Q: What does DFT-PBE give for Hf1 N5 Ti3 V1 in Cm, monoclinic?
A: The atomic volume is 9.9 Å^3/atom.

Task: estimate the WC result for LuRu3B2 in P6/mmm (+3% biaxial strain in the (0001) plane).
Answer: average DOS within approximately ±0.2 eV of the Fermi level 0.672 states/eV per atom

Task: estimate the GW (G0W0@PBE) result for I1 Mg2 P1 in R3m, rhombohedral (fixed Mg2AsI cell).
Answer: computed energy band gap 2.03 eV

Task: estimate the DFT-r2SCAN result for Ga2NAs in P3m1 (+1.2% biaxial strain in the (0001) plane).
Answer: atomic volume 17.0 Å^3/atom

Q: What does DFT-PBE give for Ge1 Sn1 Te2 in C2/m, monoclinic (C2/m ordering)?
A: The enthalpy of formation is -0.16 eV per atom.

Q: What does DFT-PBE give for N2 Nb1 Ti1 in R-3m, rhombohedral?
A: The average DOS within approximately ±0.2 eV of the Fermi level is 0.436 states/eV per atom and the Fermi-surface average of vF is 7.107 10⁵ m/s.

In the lab, InP (P63mc) shows a band gap of 1.42 eV (nanostructure, 300 K, photoluminescence).
Task: estimate the PBE+D3(BJ)+SOC result for wurtzite indium(III) phosphide in P63mc, hexagonal.
Answer: computed direct gap Eg,dir 0.472 eV

Q: What does DFT-PBEsol give for Ag1 Cr2 Cu1 S8 Ti2 in Imm2, orthorhombic?
A: The largest local spin magnetic moment μ_spin is 2.705 μB.

Task: estimate the MACE-MPA-0 (machine-learned potential) result for VNbO4 in Pmma.
Answer: G_Hill 19.18 GPa and modulus of elasticity (Hill average) 53.89 GPa

Q: What does DFT (LDA) give for N2 Ru1 Ta1 in P-6m2, hexagonal?
A: The average DOS within approximately ±0.2 eV of the Fermi level is 0.911 states/eV per atom and the Fermi-surface average of vF is 2.569 10⁵ m/s.

Q: What does DFT-PBE give for Ba3 S6 Sc2 in I4/mmm, tetragonal?
A: The enthalpy of formation is -2.10 eV per atom.

Q: What does DFT-PBEsol give for CaCO3 in Pnma?
A: The computed direct gap Eg,dir is 4.681 eV.

Q: What does DFT-r2SCAN give for KScZr2O6 in Amm2 (at 16 GPa)?
A: The atomic volume is 12.8 Å^3/atom.

In the lab, unstrained SrRuO3 (phase not stated) shows a band gap of 0 eV (metallic, no gap).
Q: What does PBE+rVV10L give for tetragonal monostrontium ruthenate in I4/mcm, tetragonal ((001) plane strained biaxially by +1.6%)?
A: The computed energy band gap is 0.00 eV.

Q: What does DFT-PBEsol give for Cl1 Mn2 P1 in Cm, monoclinic?
A: The a-axis length is 5.105 angstrom, the b-axis lattice constant is 2.957 angstrom, the unit-cell edge length c is 7.626 angstrom, the D_calc is 5.087 g/cm^3, the mean nearest-neighbor separation is 2.238 angstrom and the lattice angle β of the conventional cell is 90.94 °.

Q: What does HSEsol give for Mn1 Mo1 N2 in P-6m2, hexagonal ((11-20) plane strained biaxially by +2%)?
A: The magnetization M is 0.00 μB per atom.

Q: What does LAK give for a sheet of AgInI2 (-1.6% uniaxial strain along a shortest lattice vector) (remark: doubtful)?
A: The mh* (harmonic average over directions) is 0.855 m0.

Q: What does PET-OMAD-S (machine-learned potential) give for Ca3CdO4 in Cmmm (-1.5% uniaxial strain along [100])?
A: The lowest optical phonon frequency at Γ (imaginary shown as negative) is 110.5 cm^-1.

Task: estimate the PBE+D3(BJ) result for Pt1 Se2 Ta1 Te2 in P2/m, monoclinic.
Answer: enthalpy of formation -0.31 eV per atom

Task: estimate the DFT-PBEsol result for Ba2 O6 Sn1 Ti1 in P4/mmm, tetragonal.
Answer: atomic volume 13.3 Å^3/atom

When unstrained PbTiO3 (P4mm) is measured, the density is 7.78 g/cm³ (ceramic). When unstrained PbTiO3 (tetragonal, P4mm) is measured, a = 3.904, c = 4.151 Å.
Q: What does DFT-PBE give for tetragonal perovskite lead titanium oxide (-0.75% [110] uniaxial strain)?
A: The a-axis length is 3.822 angstrom, the unit-cell edge length c is 4.803 angstrom, the D_calc is 7.172 g/cm^3, the mean nearest-neighbor separation is 1.989 angstrom, the min. O–1NN distance is 1.744 angstrom and the longest center-to-vertex distance in the O coordination polyhedron is 1.985 angstrom.

Q: What does PW91 give for a sheet of In4 S3 Te1 (+3% equibiaxial in-plane strain)?
A: The computed direct gap Eg,dir is 1.685 eV.

Q: What does DFT-PBE give for In3 N4 Y1 in Cmmm, orthorhombic ((100) plane strained biaxially by +0.75%)?
A: The a-axis length is 6.673 angstrom, the b-axis lattice constant is 9.532 angstrom, the unit-cell edge length c is 3.427 angstrom, the D_calc is 7.458 g/cm^3, the mean nearest-neighbor separation is 2.368 angstrom and the min. N–1NN distance is 2.338 angstrom.

Q: What does DFT-PBEsol give for a sheet of MoReTe4?
A: The workfunction is 4.48 eV.